DFT results

Calculations on tetragonal nickel(II) oxide in P4_2/mnm, no. 136 with PBEsol (remark: without LO-TO splitting) yield a highest zone-center phonon of 579 cm-1. Measurements on NiO (R-3m) find a highest zone-centre phonon of 398.6 cm⁻¹ (295 K, infrared reflectivity).